Computed values

formula & space group & system & observed & functional & volume per atom [Å³ per atom] \\
\hline
Cd$_{2}$ZnMg$_{3}$S$_{3}$Se$_{3}$ & Cm, No. 8 & - & - & DFT (PBE) & 25.2 \\
Cs3Bi & Fm-3m & at 2 GPa & - & r2SCAN meta-GGA & 44.9 \\
SnSi4Ge5 & Cm & +1.5% uniaxial strain along [010] & - & PET-OMat-S (machine-learned potential) & 23.5 \\
Ti$_{2}$CaSrO$_{6}$ & I-42m, No. 121 & - & - & rigid-ion Morse (force field) & 11.7 \\
Ga$_{2}$InScO$_{6}$ & P-3m1, No. 164 & -3% isotropic strain within the (10-10) plane & - & DFT (PBEsol) & 11.0 \\
BiAlSr$_{2}$O$_{6}$ & P4/mmm, No. 123 & - & - & SevenNet-l3i5 (machine-learned potential) & 13.5 \\
AlScGaInO$_{6}$ & Cm, No. 8 & -1.2% isotropic strain within the (001) plane & - & BLYP & 12.4 \\
rutile TiO$_{2}$ & - & - & volume = 10.39 Å³/atom (diffraction) & DFT (PBEsol) & 10.3 \\
AlN & - & uniaxial [11-20] strain of +2% & unstrained AlN (P63mc): volume = 10.43 Å³/atom (diffraction) & r2SCAN meta-GGA & 10.5 \\
TiZrPb$_{2}$O$_{6}$ & P4/mmm, No. 123 & under 5 GPa pressure & - & DFT (PBE) & 13.2 \\
Er2NiGa12 & P4/nbm & - & - & DFT (PBE) & 18.4 \\
Ge3Sn & P63mc & - & - & DFT-LDA & 25.0 \\
V$_{2}$NbTaO$_{10}$ & Amm2, No. 38 & - & - & SevenNet-l3i5+D3(BJ) (machine-learned potential) & 16.0 \\
CuNaAs & P6$_{3}$/mmc, No. 194 & - & - & SevenNet-l3i5 (machine-learned potential) & 20.7 \\
ordered PbS$_{0.2}$Se$_{0.2}$Te$_{0.6}$ & I4mm & uniaxial strain ε = +1.6% along [001] & - & BLYP & 37.3 \\
InGaAl2Sb4 & Pmm2 & at 1 GPa & - & PET-OMAD-S (machine-learned potential) & 29.6 \\
Mn2Te3 & R-3c & +1.6% biaxial strain in the (0001) plane & - & MACE-MPA-0 (machine-learned potential) & 26.3 \\
Pd$_{2}$Fe$_{3}$ & P4/mmm, No. 123 & - & - & SevenNet-l3i5 (machine-learned potential) & 13.5 \\
antiperovskite PtCr$_{3}$N & - & - & - & DFT (PBEsol) & 10.9 \\
AlGa$_{2}$Sc$_{2}$N$_{5}$ & I-4m2, No. 119 & - & - & SevenNet-l3i5 (machine-learned potential) & 12.7 \\
Ta & Im-3m & - & volume = 18.06 Å³/atom (diffraction) & DFT (PBE) & 18.3 \\
Ti$_{3}$WO$_{8}$ & Cmmm, No. 65 & - & - & DFT (PBEsol) & 10.6 \\
Ti$_{2}$NaCSb & P4/mmm, No. 123 & - & - & MACE-MPA-0 (machine-learned potential) & 17.0 \\
GeSi$_{11}$ & C2, No. 5 & - & - & r2SCAN meta-GGA & 20.3 \\